compound & space group & case & theory & remark & result & measured \\
\hline
rock-salt ScN & - & - & AM05 & - & calculated ε(lowest unoccupied) − ε(highest occupied) 0.110 eV & - \\
hexagonal Nb3Co3Ge2Si & P-62m, no. 189 & - & GGA-PBEsol & - & total magnetic moment per atom 0.16 μB/atom & - \\
orthorhombic PtNiSi2 & Pmn21, no. 31 & - & PET-OMat-S (machine-learned potential) & - & E_f -0.55 eV/atom & - \\
(11-20) trigonal TiSiC2 surface & P3m1, no. 156 & 9.7 Å film & MS2 & doubtful: it includes the strain energy of another functional's geometry & γ_surf 2.02 J/m^2 & - \\
rock-salt TiC & Fm-3m & (001) surface, 17.2 Å film & r²SCAN & - & work function φ 4.54 eV & work function 3.8 eV ((001) face, experiment quoted from Oshima et al.) \\
trigonal CaSbAsO6 & P312, no. 149 & - & GGA-PBEsol & - & calculated widest band gap in the vicinity of the Fermi level 3.051 eV; calculated ε(lowest unoccupied) − ε(highest occupied) 3.051 eV & - \\
rhombohedral BiSbSTe2 & R3m, no. 160 & - & HSE & - & calculated bandgap energy 0.69 eV & - \\
monoclinic Mg2Zn3CdO6 & Cm, no. 8 & - & GGA-PBEsol & - & cell volume per atom 12.5 Å³/atom & - \\
tetragonal ordered Sr0.5Ba0.5H2 & P4/mmm, no. 123 & neutral Sr antisite on the Ba site, 24-atom cell, from the pure elements & PBE+D3 & - & defect formation enthalpy ΔHf -0.09 eV & - \\
PbS & - & free-standing 2D crystal & HSEsol & - & ionization potential (IP) 4.75 eV & - \\
trigonal ZrTiS3Se & P3m1, no. 156 & Cl-for-Se substitution, 1 in 4 & PET-OMat-S+D3(BJ) (machine-learned potential) & - & energy of substitution -1.14 eV & - \\
Sb2S3 & R-3m & sheet, 1 layer & PBE+D3(BJ) & - & ionization potential (IP) 5.81 eV & - \\